First-principles data

formula  space group  theory  result  measured
dwornikite (NiSO4·H2O)  -  rev-vdW-DF2  lattice constant a 6.764 Å; lattice constant b 7.673 Å; lattice constant c 7.402 Å; cell angle β 117.13 degrees  a = 6.829, b = 7.605, c = 7.463 Å (monoclinic kieserite type (alpha), single crystal, 293 K, C2/c setting, single-crystal XRD, on the paper's own axes)
orthorhombic GeS  Pnma  BEEF-vdW  lattice constant a 11.127 Å; lattice constant b 3.666 Å; lattice constant c 4.607 Å  a = 10.494, b = 3.642, c = 4.305 Å (orthorhombic layered, single crystal, 300 K, single-crystal XRD, on the paper's own axes)